Simulation summary

## Ca2Pt6Si3 (No. 157), neutral missing Pt atom (10-fold site), vs. pure elements, 33 atoms/cell
r²SCAN+SOC results
formation energy E_f: 1.5 eV

## Ca3Zn2Si4 (No. 12)
DFT-r2SCAN results
separation of the closest pair of atoms: 2.353 Å

## Pb2Cd6Se5Te3 (No. 1), neutral missing Se atom (site 2 of 5), vs. pure elements, 32 atoms/cell
GAM results
remark: doubtful: it includes the strain energy of another functional's geometry
formation energy E_f: 1.8 eV

## Al3PAs2 (No. 44), (010) surface, 6.0 Å slab
DFT-r2SCAN results
nearest-neighbor distance averaged over all atoms: 2.393 Å
film thickness t from the outermost nuclear positions: 4.389 Å
separation of the closest pair of atoms: 2.370 Å

## Mo12PtSi3 (No. 47), neutral C in an interstitial position, 32-atom supercell
r²SCAN+SOC results
density of states within about 0.4 eV of the Fermi energy: 0.486 states/eV per atom

## chalcopyrite CuGaTe2 (I-42d), Ag substituting for Cu, 10% Ag
sX-LDA results
calculated largest spacing between adjacent energy levels near the Fermi level: 1.375 eV
calculated energy gap between occupied and unoccupied states: 1.375 eV
measured: CuGaTe2 (I-42d): band gap 1.24 eV (300 K, p-type)

## BaZrO3 (barium zirconate) (No. 167)
DFT-HSE06 results
calculated Eg: 4.7 eV
measured: BaZrO3 (Pm-3m): band gap 5.02 eV (powder, diffuse reflectance)

## HfTe4 (No. 124), (110) surface, 18.4 Å slab
v2-sregTM results
density of states within about 0.2 eV of the Fermi energy: 0.206 states/eV per atom

## WFeIr2 (P4/mmm), neutral Fe vacancy, 32-atom cell
DFT-PBEsol results
density of states within about 0.4 eV of the Fermi energy: 0.724 states/eV per atom
total spin moment ms of the cell: 0.054 μ_B
maximum local spin moment: 0.064 μ_B

## Sr2Pd2Ag (No. 127)
DFT (LDA) results
calculated Eg: 0.0 eV

## LaPd2SbP (P4/nmm), (100) surface, 6.7 Å film
DFT-PBEsol results
surface energy γ: 1.1 J/m2

## W5Mo (No. 123), (110) surface, 6.7 Å slab
DFT-PBEsol results
surface energy γ: 3.6 J/m2